formula  space group  system  functional  remark  result  observed
LuNi4B  P6/mmm, no. 191  -  r2SCAN+rVV10  -  magnetic moment 0.0 μB per atom  -
Bi2Te3-type In2Te3  R-3m, no. 166  -  r2SCAN+rVV10  -  atomic volume 31 Å³/atom  In2Te3 (F-43m): volume = 35.18 Å³/atom (diffraction)
CaSeO4  I41/a  -  HSE06 hybrid DFT  -  atomic volume 12 Å³/atom  -
ScPtSi  Pnma, no. 62  -  r2SCAN meta-GGA  -  G-modulus 68 GPa; Young's modulus 178 GPa  -
Hf5Hg3  I4/mcm  (301) surface  r2SCAN meta-GGA  -  surface energy 1.7 J m-2  -
La2Pt4B  C2/m  (20-3) surface  r2SCAN meta-GGA  -  surface energy 1.0 J m-2  -
ZnPtO3  R-3  -  r2SCAN meta-GGA  -  bulk elastic modulus 182 GPa  -
Th3Sn2N2  C2/m  -  r2SCAN meta-GGA  -  formation energy per atom -1.3 eV/atom  -
Hf3NiC  Cmcm, no. 63  (010) facet, without spin polarization  r2SCAN meta-GGA  -  vacuum work function 3.9 eV  -
GeO2  C2/m, no. 12  -  r2SCAN+U  -  atomic volume 10 Å³/atom  GeO2 (P42/mnm): volume = 9.20 Å³/atom (diffraction)
Sc2ThN3  P-3m1, no. 164  -  r2SCAN meta-GGA  -  magnetic moment 0.0 μB per atom  -
Sc5Bi4Se  I4/m, no. 87  -  r2SCAN+rVV10  -  calculated E_g 0.0 eV  -
trigonal SrGe2  -  -  r2SCAN meta-GGA  -  atomic volume 25 Å³/atom  volume = 25.11 Å³/atom (diffraction)
ordered Cd0.75Zn0.25Te  P-43m, no. 215  -  r2SCAN+rVV10  -  formation energy per atom -0.5 eV/atom  -
Ti4CH3  R-3m, no. 166  -  r2SCAN meta-GGA  -  mass density 4.50 g/cm3; energy relative to competing phases 70 meV per atom; cohesion energy 4.73 eV/atom; DOS(E_F) 0.49 per eV per atom  -
Ba4SbCl5  Immm  (011) surface  r2SCAN meta-GGA  may be polar  surface energy 0.3 J m-2  -